- In2GaAs2Sb (P-3m1): MACE-MPA-0 (machine-learned potential) E_f -0.02 eV per atom
- In3Ga3N4As2 (P3m1), +1% (10-10) biaxial strain, out-of-plane dimension fixed: PET-OMAD-S (machine-learned potential) total energy per atom referenced to zero strain 2.514 meV atom⁻¹, avg. in-plane stress (+ = tension) 2.307 GPa
- InGaAl2N4 (I-4), under uniaxial strain of -1.2% in the [100] direction: PET-MAD-S 1.6 (machine-learned potential) total energy per atom referenced to zero strain 0.908 meV atom⁻¹, stress along the uniaxial loading direction (positive for tension) -1.985 GPa
- TaNbMo4P6 (Cm), -1.5% biaxial strain in the (100) plane: PBE (remark: doubtful: the average over energy may be far from the value at the Fermi level itself, and can even change the other way) average DOS within approximately ±0.4 eV of the Fermi level 0.437 states/eV per atom
- Y2PF3 (Cmmm): r2SCAN longest F–X distance (X = first-shell neighbor) 2.192 Å
- ZrHfGe2 (Immm): PET-OMat-S (machine-learned potential) (remark: without LO-TO splitting) ω_max(Γ) 240 1/cm
- W4S3Se4Te (Cm), -1.6% uniaxial strain along [010]: r2SCAN+D3(BJ) (remark: doubtful) conduction-band effective mass 0.51 m0
- antiperovskite Sr3PbO: PBE (remark: doubtful) longitudinal sound velocity vl (polycrystalline) 3.843 km/s, aggregate shear-wave velocity VS 2.405 km/s, θD from the mean sound velocity 256.9 K
- Ru3Cu (P-6m2): PET-OMat-S (machine-learned potential) E_f 0.12 eV per atom
- CrGe2Se3 (Immm): PBEsol average DOS within approximately ±0.2 eV of the Fermi level 0.268 states/eV per atom, spin polarization ratio near the Fermi energy 99.58 %, largest local spin magnetic moment μ_spin 3.342 μ_B
- MgSnS2 (P4mm): optB86b-vdW conduction-band effective mass 0.37 m0
- Fe2Co2PdNi3 (Pmm2), +1% (001) biaxial strain: PBEsol average DOS within approximately ±0.2 eV of the Fermi level 0.757 states/eV per atom, spin polarization ratio near the Fermi energy -57.60 %, largest local spin magnetic moment μ_spin 2.921 μ_B, total energy per atom referenced to zero strain 1.721 meV atom⁻¹, avg. in-plane stress (+ = tension) 2.603 GPa
- CaCo2Ge2 (I4/mmm), cell parameters taken from CaPd2Ge2: PBEsol average DOS within approximately ±0.2 eV of the Fermi level 0.667 states/eV per atom, spin polarization ratio near the Fermi energy 7.76 %, largest local spin magnetic moment μ_spin 0.536 μ_B, Drude ħω_p (rms average over x, y and z) 3.965 eV, intraband plasma energy for polarisation parallel to the basal plane 4.048 eV, Drude plasma energy ħω_p along the c axis 3.792 eV
- Mg2Cd2ZnHgTe6 (C2): r2SCAN minimum distance from Cd to its nearest neighbors 2.825 Å, longest Cd–X distance (X = first-shell neighbor) 2.838 Å
- spinel CdGa2O4 (Fd-3m): r2SCAN calculated band gap 2.37 eV; vs experiment: band gap 3.5 eV (powder, diffuse reflectance)
- Li3Ag3Sn2 (R3m), +1% uniaxial strain along [1-100]: PBE+D3 average DOS within approximately ±0.2 eV of the Fermi level 0.252 states/eV per atom